| Formula | Space group | Functional | Result | lab value |
|---|---|---|---|---|
| BaB2O4 | R-3c | r²SCAN | atomic volume 14.2 A^3/atom | volume = 14.01 Å³/atom (298 K, diffraction) |
| Ni2PtSi6 | Immm, #71 | r²SCAN | magnetic moment 0.00 μB per atom | - |
| CaPd3 | Pm-3m, #221 | r²SCAN | atomic volume 17.1 A^3/atom | - |
| AuO32Ti15 | P-1, #2 | r²SCAN | magnetic moment 0.00 μB per atom | - |